cubic BaTiO3 in Pm-3m by PBE+U → calculated electronic band gap 2.0 eV [measured: band gap 3.41 eV (thermal gap from high-temperature equilibrium conductivity (above 600 C), conductivity minimum vs PO2)]
cubic Cu1 Ni1 Si1(110) in F-43m, cubic, 7.6 Å thick by PBEsol → calculated electronic band gap 0.0 eV
alpha-trilithium nitride(10-10), 18.8 Å thick by PBE (remark: doubtful: the cell may not be fully relaxed) → calculated electronic band gap 0.9 eV [measured: bulk Li3N (P6/mmm): band gap 2.2 eV (300 K)]
rhombohedral C4 Nb1 Zr3(11-20) in R-3m, rhombohedral, 6.6 Å thick by r2SCAN → calculated electronic band gap 0.0 eV
Br1 Sb2 Sc1 Se4, ultrathin sheet by HSE06 → calculated electronic band gap 1.6 eV
tetragonal Al1 In1 P2 in P-4m2, tetragonal by GW (G0W0 from PBE) → calculated electronic band gap 2.1 eV [measured: Al0.5In0.5P (alloy, F-43m): smallest direct gap 2.69 eV (film, 5 K)]
LaBi3 in Pm-3m, (111) surface, 11.6 Å film by vdW-DF2 → calculated electronic band gap 0.0 eV
In2O3 in Pbcn by r2SCAN+D3(BJ) → calculated electronic band gap 1.6 eV [measured: In2O3 (cubic, Ia-3): band gap 2.8 eV (direct)]
monoclinic Ge3 Se2 Sn2 Te3(010) in Cm, monoclinic, 8.3 Å thick by HSE06 → calculated electronic band gap 1.0 eV
tetragonal Al4 Ga1 P5(100) in I-4, tetragonal, 17.4 Å thick by HSE06@PBE → calculated electronic band gap 1.6 eV
zinc-blende mercuric selenide(110), 4.4 Å thick by PBE+D3(BJ) → calculated electronic band gap 1.1 eV [measured: bulk HgSe (F-43m): band gap 0.0 eV (zero-gap material)]
rhombohedral K$_{2}$Sn$_{2}$O$_{3}$ in R-3m, rhombohedral by HSE06 → calculated electronic band gap 1.9 eV
Ge2 S5 Se3 Sn2, ultrathin sheet by PBEsol → calculated electronic band gap 0.3 eV
triclinic Se1 Te2 in P1, triclinic by HSE06@PBE → calculated electronic band gap 0.8 eV
BiSb3S4Te2, sheet by PBEsol → calculated electronic band gap 1.0 eV
monoclinic In4 O3 Te3(010) in Cm, monoclinic, 4.2 Å thick by LDA → calculated electronic band gap 1.5 eV